DFT results

Ga₂MnSe₄ (space group I-4)
functional: PBEsol
largest spin moment on one atom: 4.061 μB
median energy of the optical transitions: 4.392 eV
observed: ordered moment = 4.8 μB (for Mn, neutron powder diffraction at 4.2 and 3 K)